DFT results

With r2SCAN, we obtain for FeCoSi2(210) (space group P2_1, #4) a surface energy σ of 2.2 J m⁻².

With r2SCAN, we obtain for the (101) surface of YCoSn (space group Pnma) (remark: on (101), O next to Y, H to Co and Y) a r2SCAN final-state (FS) energy of H2O split into neighbouring adsorbates of -2.40 eV.

With r2SCAN, we obtain for the neutral N vacancy in Mg2GaPN4 (space group Pmn2_1, #31) (N-rich) an E_f of 3.8 eV.

With r2SCAN, we obtain for Au7PS6 (space group P2_13, #198) a crystallographic density Dx of 7.89 g/cm³, a signed distance to the hull of all other phases (positive above) of 74 meV per atom and an E_coh of 3.29 eV atom⁻¹.

With r2SCAN, we obtain for Li3Cd3Sn (space group R-3m, #166) a bulk modulus B0 of 44 GPa.

With r²SCAN+rVV10, we obtain for Nb5GaSn2(101) (space group I4/mcm, #140) a surface energy σ of 2.2 J m⁻².

Calculations on Sm2Fe4Co13 (space group R3m, #160) with r2SCAN yield a modulus of elasticity in shear of 56 GPa and a Young's modulus of 148 GPa.

Calculations on CaZrV2O8 (space group I-4m2, #119) with r2SCAN yield a modulus of elasticity in shear of 57 GPa and a Young's modulus of 151 GPa.

With HSE06, we obtain for La3BeScS7 (space group P6_3, #173) a calculated Eg^dir of 2.04 eV, a calculated Eg (with SOC) of 1.95 eV, a crystallographic density Dx of 4.18 g/cm³ and a signed distance to the hull of all other phases (positive above) of 59 meV per atom.

With HSE06, we obtain for TiGeTe4 (space group Cmc2_1, #36) a calculated Eg^dir of 0.75 eV and a calculated Eg (with SOC) of 0.47 eV.

Calculations on Ni at an interstitial site in InAlN2 (space group Pmc2_1, #26) with the study of a defect (r²SCAN, against HSE06's band edges) yield an E_form (mid-gap Fermi level, growth conditions favoring the defect) of 3.29 eV and an energy to form the interstitial from its elemental reservoir at a mid-gap Fermi level of 2.68 eV.

Calculations on In2AsSe (space group P4/mmm, #123) with PBEsol yield a crystallographic density Dx of 6.85 g/cm³, a signed distance to the hull of all other phases (positive above) of 38 meV per atom and a D(EF) of 0.23 per eV per atom.

Calculations on LiBa3Zn4ScSi4TeO20 (space group C2, #5) with a hybrid's calculation of manganese's light (HSE06 ΔSCF on r²SCAN+U's structure, scaled to measurement) yield an Eem(Mn²⁺) of 2.086 eV.

With r2SCAN, we obtain for KMgBO3(201) (space group P2_13, #198) a surface energy σ of 0.8 J m⁻².

With r2SCAN, we obtain for LiMg6RhBe8Si16P32 (space group P1) a maximum local magnetic moment of 0.56 Bohr magnetons, a saturation magnetisation μ_0M_s of 0.00 T and an energy gain of the FM state over the most stable alternative spin configuration of -6.4 meV per magnetic atom.

Calculations on Sr2YOsO6 (space group P2_1/c, #14) with r2SCAN yield a crystallographic density Dx of 6.63 g/cm³, a signed distance to the hull of all other phases (positive above) of -56 meV per atom and an E_coh of 6.04 eV atom⁻¹.

With r²SCAN+rVV10, we obtain for Dy3Au4Zn2 (space group Amm2, #38) a crystallographic density Dx of 12.81 g/cm³, a signed distance to the hull of all other phases (positive above) of 11 meV per atom and a D(EF) of 0.56 per eV per atom.

With r²SCAN+rVV10, we obtain for Sc4C2Br5 (space group C2/m, #12) a net magnetic moment μ of 0.0 μ_B/atom.

Calculations on the neutral O vacancy in scheelite-type barium tungstate with r2SCAN yield a vacancy-induced change in total magnetic moment of 0.00 Bohr magnetons.

Calculations on ZrSe5 (space group Cmcm, #63) with r²SCAN+rVV10 yield a V/N of 26 Å^3/atom.

Calculations on RbK2ScV2O8 (space group P-3m1, #164) with r²SCAN+rVV10 yield a DOS effective mass of electrons mde of 2.53 m₀, a hole density-of-states effective mass of 8.63 m₀, a minimum energy separation to the next conduction band for states near the CBM of 0.00 eV, a m*e along the lightest axis of 1.25 m₀, a maximum directional electron effective mass of 3.34 m₀ and an energy separation between the CBM and the opposite-spin conduction band edge of 0.00 eV.

Calculations on EuRhIn (space group Pnma) with r2SCAN yield a maximum local magnetic moment of 6.75 Bohr magnetons, a saturation magnetisation μ_0M_s of 1.20 T, a magnitude of the spin polarization at the Fermi level of 42 % and an energy gain of the FM state over the most stable alternative spin configuration of 7 meV per magnetic atom. Measurements on it find a saturation moment per atom of 2.233 μB (4 K, magnetisation at 5.5 T).

Calculations on FeGa15Si16O48 (space group P31m, #157) with r2SCAN yield a ΔEf of -2.4 eV atom⁻¹.

Calculations on Sc3Pt2In3 (space group P-62m, #189) with r2SCAN yield a crystallographic density Dx of 8.92 g/cm³, a signed distance to the hull of all other phases (positive above) of -31 meV per atom, an E_coh of 4.79 eV atom⁻¹ and a D(EF) of 0.56 per eV per atom.

With r²SCAN+rVV10, we obtain for Dy3Hg4Cd (space group P4/mmm) a crystallographic density Dx of 12.30 g/cm³, a signed distance to the hull of all other phases (positive above) of 76 meV per atom and a D(EF) of 0.59 per eV per atom.

Calculations on ScSiTe3 (space group P21/m) with r²SCAN+rVV10 yield a ΔEf of -0.6 eV atom⁻¹.

Calculations on an isolated Mn solute atom in rock-salt titanium nitride (space group Fm-3m, #225) with r2SCAN yield a solution energy of Mn on the Ti site of 0.04 eV, an enthalpy of solution of Mn substituting for Ti at the solubility limit of 0.32 eV, a ΔV per Mn-for-Ti substitution of 1.1 Å³ and a Mn–vacancy binding energy for Mn on the Ti site of -0.10 eV.

With r2SCAN, we obtain for O at an interstitial site in Zr4AlC3 (space group P6_3/mmc, #194) a binding energy (BE) of one additional O atom of 4.73 eV, a partial atomic volume of a single added O atom of 6.8 Å³ and a net cell magnetic moment change ΔM for one added O atom of 0.00 Bohr magnetons.

With the study of a defect (r²SCAN, against HSE06's band edges), we obtain for H at an interstitial site in CdZnGe2P4 (space group I-4, #82) an E_form (mid-gap Fermi level, growth conditions favoring the defect) of 1.60 eV.

Calculations on C15 Laves phase CeIr2 with r2SCAN (remark: the magnetic order is undecided) yield a maximum local magnetic moment of 0.36 Bohr magnetons, a saturation magnetisation μ_0M_s of 0.08 T, a magnitude of the spin polarization at the Fermi level of 4 % and an energy gain of the FM state over the most stable alternative spin configuration of 3 meV per magnetic atom.

With r²SCAN+rVV10, we obtain for ZnSnBiAs (space group Cc, #9) a net magnetic moment μ of 0.0 μ_B/atom.

With r2SCAN, we obtain for the neutral Pd vacancy in Pd2Zn (space group Pnma, #62) (Pd-rich) an E_f of 1.3 eV.